Simulation summary

PET-OMAD-S (machine-learned potential) gives ordered Sn0.5Si1.5GeC (P3m1, trigonal) a bulk modulus of 105 GPa. PBEsol predicts that TiPd2Zn (P4/mmm, tetragonal) (biaxially strained by +1% in the (001) plane) has a strain component in the direction normal to (001) of -0.895 %. When LiNbO3 (R3c) is measured, the smallest direct gap is 4.0 eV (single crystal, 298 K, direct transition). GLLB-SC gives ferroelectric lithium metaniobate a theoretical Eg^dir of 6.047 eV. MACE-MPA-0 (machine-learned potential) predicts that Pb6C5Ge (P31m, trigonal) has a mean atomic volume of 20.8 Å³/atom. In experiments on CdSe (P63mc), the volume is 28.05 Å³/atom (diffraction). Stillinger-Weber (force field) gives zinc-blende cadmium(II) selenide (F-43m, cubic) a mean atomic volume of 27.7 Å³/atom. PBE gives MgPbGe2N4 (Cm, monoclinic) a distance from nitrogen to the closest atom in its first coordination shell of 1.835 angstrom and a maximum first-shell bond length around nitrogen of 2.106 angstrom. PET-OMat-S (machine-learned potential) gives Hf5NbCN5 (P3m1) (at 4 GPa) a mean atomic volume of 11.5 Å³/atom. r2SCAN predicts that Ru3CN2 (Amm2, orthorhombic) (cell parameters taken from Ta3CN2) has a density of states within about 0.2 eV of the Fermi energy of 0.686 states/eV per atom. PBEsol gives ordered Sn0.5Ge0.25Si0.25 (R3m, rhombohedral) a unit cell dimension a of 4.278 angstrom, a c of 20.95 angstrom, a ρ_calc of 5.073 g/cm3 and a mean nearest-neighbor separation of 2.510 angstrom. As measured, Si0.5Ge0.5 (diamond-type random alloy, Fd-3m) has a highest zone-centre phonon of 490 cm⁻¹ (film, 300 K, Raman scattering). PET-MAD-S 1.6 (machine-learned potential) gives ordered Si0.5Ge0.5 (R-3m, rhombohedral) (biaxially strained by +1% in the (0001) plane) (remark: without LO-TO splitting) a maximum zone-center phonon frequency (no LO-TO splitting) of 465 cm-1. r2SCAN predicts that ordered In0.2Al0.8P0.5Sb0.5 (Cm, monoclinic) (+4.5% uniaxial deformation along [010]) has an electron band mass of 0.44 m0. MACE-MPA-0 (machine-learned potential) gives ordered AgTa0.5Nb0.5O3 (P4/m, tetragonal) an isotropic shear modulus μ (Hill approximation) of 78.79 GPa, a Hill-averaged Young's modulus of 203.0 GPa, a stiffness matrix element C11 of 237.2 GPa, a stiffness matrix element C12 of 115.9 GPa, a stiffness matrix element C13 of 93.96 GPa and a stiffness matrix element C33 of 371.9 GPa. PBE gives RhCuAl (Pmmm, orthorhombic) (cell parameters taken from CoCuAl) a density of states within about 0.2 eV of the Fermi energy of 0.791 states/eV per atom. PBEsol predicts that In2GaAl3P6 (P-4m2, tetragonal) (biaxially strained by -1% in the (110) plane) has a theoretical Eg^dir of 1.467 eV. PBE predicts that Zn2TiMnO6 (P4/mmm, tetragonal) (remark: doubtful) has a density of states within about 0.2 eV of the Fermi energy of 0.110 states/eV per atom and a spin polarization near the Fermi level of 21.48 %. LDA predicts that InBNAs (P3m1, trigonal) has a density of states within about 0.2 eV of the Fermi energy of 0.273 states/eV per atom. As measured, BN (P63/mmc) has a highest zone-centre phonon of 1366 cm⁻¹ (hexagonal, AA' stacking, Raman spectroscopy). GFN1-xTB (tight binding) predicts that hexagonal boron nitride (remark: without LO-TO splitting) has a maximum zone-center phonon frequency (no LO-TO splitting) of 1255 cm-1. LDA gives a 2D sheet of BiSb3Te6 a theoretical band gap of 0.71 eV. HSE03 gives TiSn2SSe5 (P3m1) a theoretical band gap of 0.54 eV. PBEsol predicts that BeSnAs2 (R3m, rhombohedral) has a mean atomic volume of 22.0 Å³/atom. PBE gives Fe4PtNi3 (P4/mmm, tetragonal) a mean atomic volume of 12.1 Å³/atom. PBE gives La3ScIn4 (I4mm, tetragonal) a density of states at the Fermi level of 1.034 states/eV per atom. In the lab, InN (F-43m) shows a highest zone-centre phonon of 457 cm⁻¹ (film, Raman scattering). GFN1-xTB (tight binding) predicts that rock-salt indium mononitride (Fm-3m, cubic) (+1.6% uniaxial deformation along [001]) (remark: without LO-TO splitting) has a maximum zone-center phonon frequency (no LO-TO splitting) of 265 cm-1. r2SCAN+D3(BJ) gives ordered NbS0.5SeTe0.5 (P3m1, trigonal) (P3m1 ordering, 27% unlike pairs) an enthalpy of formation of -0.92 eV per atom. LDA predicts that Ti3Nb3Al2C4 (P3m1, trigonal) (ε_biax = +1.5% in the (0001) plane, all other strains zero) has a density of states within about 0.4 eV of the Fermi energy of 0.336 states/eV per atom. PBE predicts that RhCu (R-3m, rhombohedral) has an enthalpy of formation of 0.07 eV per atom. LDA predicts that a 2D sheet of AgBiPCl (biaxial in-plane strain ε = +1%) (remark: doubtful) has an electron work function of 4.02 eV. PBEsol gives ordered InP0.5Sb0.5 (P-4m2, tetragonal) a mean atomic volume of 29.7 Å³/atom. PBE predicts that HfHgGa (P-6m2, hexagonal) has a density of states within about 0.4 eV of the Fermi energy of 0.426 states/eV per atom. PBE+D3(BJ) gives ZrPtS4 (P2/m, monoclinic) (remark: without LO-TO splitting) a maximum zone-center phonon frequency (no LO-TO splitting) of 341 cm-1. vdW-DF-C09 predicts that MgCuO2 (P3m1, trigonal) has a density of states within about 0.4 eV of the Fermi energy of 0.552 states/eV per atom. revPBE predicts that RuIr2VO8 (Cmm2, orthorhombic) has a density of states within about 0.4 eV of the Fermi energy of 0.536 states/eV per atom, a spin polarization near the Fermi level of 15.64 % and a highest spin magnetic moment among all atomic sites of 0.779 μ_B.